Computed values

Compound  Symmetry  Case  Method  Remark  Result  experiment
NaCl-type SnSe  -  -  PET-OMAD-S (machine-learned potential)  -  Voigt–Reuss–Hill shear modulus 22.55 GPa; Young's modulus E in the Hill approximation 59.76 GPa; elastic constant C$_{11}$ 137.4 GPa; elastic constant C$_{12}$ 16.62 GPa; elastic constant C$_{44}$ 9.97 GPa; ν$_{VRH}$ 0.325  SnSe (Pnma): shear modulus = 9.7 GPa (ultrasonic pulse echo), Poisson's ratio = 0.37 (ultrasonic pulse echo); SnSe (α, Pnma): Young's modulus = 39 GPa
GdNiSb  F-43m  -  GGA-PBEsol  -  Voigt–Reuss–Hill shear modulus 57.66 GPa; Young's modulus E in the Hill approximation 144.5 GPa; elastic constant C$_{11}$ 203.5 GPa; elastic constant C$_{12}$ 44.35 GPa; elastic constant C$_{44}$ 46.38 GPa; maximum site-projected spin moment 6.807 Bohr magnetons  -
P$_{4}$O$_{3}$S$_{3}$  C2  -  PBE+D3(BJ)  -  Voigt–Reuss–Hill shear modulus 11.87 GPa; Young's modulus E in the Hill approximation 29.97 GPa; ν$_{VRH}$ 0.263  -
δ-TaN  Fm$\bar{3}$m  -  PET-OMat-S (machine-learned potential)  -  Voigt–Reuss–Hill shear modulus 73.56 GPa; Young's modulus E in the Hill approximation 203.9 GPa; elastic constant C$_{11}$ 599.5 GPa; elastic constant C$_{12}$ 145.6 GPa; elastic constant C$_{44}$ 26.24 GPa  TaN (hexagonal): Young's modulus = 590 GPa
In3PAs2  P3m1  -  GFN1-xTB (tight binding)  -  Voigt–Reuss–Hill shear modulus 15.94 GPa; Young's modulus E in the Hill approximation 43.77 GPa; elastic constant C$_{11}$ 81.59 GPa; elastic constant C$_{12}$ 48.20 GPa; elastic constant C$_{13}$ 41.66 GPa; elastic constant C$_{33}$ 91.20 GPa  -
In$_{5}$GaN$_{6}$  P31m  -  GGA-PBEsol  -  Voigt–Reuss–Hill shear modulus 59.90 GPa; Young's modulus E in the Hill approximation 157.6 GPa; elastic constant C$_{11}$ 229.4 GPa; elastic constant C$_{12}$ 110.0 GPa; elastic constant C$_{13}$ 90.92 GPa; elastic constant C$_{33}$ 242.3 GPa  -
ordered InP$_{0.25}$As$_{0.75}$  R3m  -  GGA-PBE  doubtful  Voigt–Reuss–Hill shear modulus 24.92 GPa; Young's modulus E in the Hill approximation 64.24 GPa; elastic constant C$_{11}$ 87.72 GPa; elastic constant C$_{12}$ 36.40 GPa; elastic constant C$_{13}$ 27.39 GPa; elastic constant C$_{33}$ 98.58 GPa  -
Si  -  -  MACE-MPA-0 (machine-learned potential)  -  Voigt–Reuss–Hill shear modulus 49.17 GPa; Young's modulus E in the Hill approximation 124.0 GPa; elastic constant C$_{11}$ 127.3 GPa; elastic constant C$_{12}$ 65.86 GPa; elastic constant C$_{44}$ 67.38 GPa; ν$_{VRH}$ 0.261  shear modulus = 66.2 GPa, Young's modulus = 162 GPa, C11 = 165.6 GPa (298 K), C12 = 63 GPa (single crystal), C44 = 79.5 GPa (diamond cubic, single crystal, 300 K, picosecond acoustics phonon imaging), Poisson's ratio = 0.279
TiMoN$_{2}$  R$\bar{3}$m  -  MACE-MPA-0 (machine-learned potential)  -  Voigt–Reuss–Hill shear modulus 114.1 GPa; Young's modulus E in the Hill approximation 301.1 GPa; elastic constant C$_{11}$ 445.3 GPa; elastic constant C$_{12}$ 195.4 GPa; elastic constant C$_{13}$ 206.8 GPa; elastic constant C$_{33}$ 398.3 GPa  -
LiRhO2  R-3m  on the lattice of LiCoO2  GGA-PBEsol  -  Voigt–Reuss–Hill shear modulus 86.15 GPa; Young's modulus E in the Hill approximation 233.0 GPa; elastic constant C$_{11}$ 403.7 GPa; elastic constant C$_{12}$ 236.1 GPa; elastic constant C$_{13}$ 204.5 GPa  -
TiMo$_{2}$CrB$_{4}$  Amm2  -  PET-OMat-S (machine-learned potential)  -  Voigt–Reuss–Hill shear modulus 188.9 GPa; Young's modulus E in the Hill approximation 455.9 GPa  -
CuPt-ordered Ga$_{0.5}$Al$_{0.5}$As  -  -  GGA-PBEsol  -  Voigt–Reuss–Hill shear modulus 41.21 GPa; Young's modulus E in the Hill approximation 103.5 GPa; ν$_{VRH}$ 0.256; empirically predicted hardness H$_{V}$ 6.222 GPa; isotropic aggregate V$_{P}$ 5.287 km/s  -
Bi$_{2}$ScAlO$_{6}$  C2/m  -  MACE-MPA-0 (machine-learned potential)  -  Voigt–Reuss–Hill shear modulus 71.78 GPa; Young's modulus E in the Hill approximation 177.0 GPa; ν$_{VRH}$ 0.233; isotropic aggregate V$_{P}$ 5.259 km/s; v$_{t}$ (polycrystal) 3.102 km/s; Debye characteristic temperature from elastic data 434.7 K  -
ScAlO$_{3}$  C2/m  -  MACE-MPA-0 (machine-learned potential)  -  Voigt–Reuss–Hill shear modulus 80.97 GPa; Young's modulus E in the Hill approximation 207.9 GPa  ScAlO3 (perovskite, Pnma): shear modulus = 140 GPa (isotropic aggregate value)
W$_{3}$Re  P2/m  -  EAM (force field)  -  Voigt–Reuss–Hill shear modulus 206.8 GPa; Young's modulus E in the Hill approximation 537.0 GPa; ν$_{VRH}$ 0.298; isotropic aggregate V$_{P}$ 5.954 km/s; v$_{t}$ (polycrystal) 3.194 km/s; Debye characteristic temperature from elastic data 429.6 K  W0.75Re0.25 (alloy, A2 (bcc), Im-3m): Debye temperature = 351 K (calorimetric, low-temperature limit)
LiBi$_{8}$InTe$_{14}$  P2/m  -  GFN1-xTB (tight binding)  -  Voigt–Reuss–Hill shear modulus 20.25 GPa; Young's modulus E in the Hill approximation 55.19 GPa; ν$_{VRH}$ 0.362  -